Benchmark for C36H22Br3N10 (P-1)

### Volume
| source | value | notes |
|---|---|---|
| r2SCAN+D3(BJ) | 11.85 Å³/atom | calculated |
| MACE-MPA-0+D3(BJ) (machine-learned potential) | 12.54 Å³/atom | calculated |
| HSE06+D3(BJ) | 11.97 Å³/atom | calculated |
| expt. | 12.88 Å³/atom | 293 K, diffraction |